Simulation summary

| Formula | Symmetry | Method | Cell volume per atom [A^3/atom] | lab value |
|---|---|---|---|---|
| sulvanite-type Cu3TaSe4 | - | HSE06 hybrid DFT | 23.8 | - |
| cubic Sr2C3 | I-43d | GGA-PBEsol | 17.5 | - |
| tetragonal MgBeO2 | I-42d | r2SCAN+rVV10 | 9.0 | - |
| cubic ordered Cs0.875Na0.125Pb | Pa-3 | r2SCAN+rVV10 | 48.4 | - |
| monoclinic CaGd2ThAs4 | P2/c | r2SCAN+rVV10 | 26.2 | - |
| monoclinic Sc3Ge2SbTe8 | C2/m | r2SCAN meta-GGA | 30.3 | - |
| tetragonal CaNiN | P42/mmc | r2SCAN meta-GGA | 14.6 | volume 14.98 Å³/atom (diffraction) |
| rhombohedral CdI | R-3m | HSEsol | 37.4 | - |
| trigonal Bi2Te | P-3m1 | r2SCAN meta-GGA | 34.0 | - |
| Ba3Pt4Al2 | P-62m | vdW-DF3-opt2 | 26.0 | - |
| tetragonal BaInO | P4/mmm | r2SCAN meta-GGA | 23.1 | - |
| NiAs-type NbS | - | r2SCAN meta-GGA | 15.6 | volume 15.42 Å³/atom (diffraction) |
| Sb4TeSe5 | P21 | r2SCAN+rVV10 | 29.6 | - |
| hexagonal AuTiS2 | P63/mmc | r2SCAN meta-GGA | 18.9 | - |
| rhombohedral Li2BiSbSe2S2 | R-3m | optB88-vdW | 22.5 | - |
| orthorhombic TlBr3 | Cccm | r2SCAN meta-GGA | 34.6 | - |
| rhombohedral Gd2Y2O4TeF2 | R-3m | r2SCAN meta-GGA | 16.1 | - |
| rhombohedral CsCuO2 | R-3 | r2SCAN+U | 20.3 | CsCuO2 (Cmcm): volume 21.59 Å³/atom (diffraction) |
| BaRh3Ge2 | P6/mmm | r2SCAN meta-GGA | 18.3 | - |
| NaSiC2 | F-43m | r2SCAN meta-GGA | 15.1 | - |
| trigonal ordered Ga0.5Al0.5 | P-3m1 | r2SCAN meta-GGA | 16.8 | - |
| rhombohedral AgBiSe2 | R-3m | HSE06 hybrid DFT | 24.9 | volume 24.77 Å³/atom (diffraction) |
| orthorhombic Tc5Si3 | Pbam | r2SCAN meta-GGA | 13.3 | - |
| rhombohedral Ba4ScCrMo2O12 | R-3m | r2SCAN meta-GGA | 13.2 | - |
| monoclinic K2Na2Sr2Hg2BiSbAs2 | Pm | r2SCAN meta-GGA | 29.8 | - |
| monoclinic Ga2V4O13 | C2/m | r2SCAN+U | 11.6 | - |
| orthorhombic Ba4MgGe2N6 | Fddd | r2SCAN meta-GGA | 18.5 | - |
| orthorhombic ordered Ge0.5Si0.5As | Pnma | r2SCAN+rVV10 | 23.6 | - |
| KPd2Se3 | P-3m1 | r2SCAN+rVV10 | 25.1 | - |
| orthorhombic CaTi2SnO6 | Pmc21 | r2SCAN meta-GGA | 11.9 | - |
| orthorhombic PrTiN2 | Pnma | r2SCAN meta-GGA | 13.3 | - |
| monoclinic Al4W3Re2O21 | Pc | r2SCAN meta-GGA | 13.2 | - |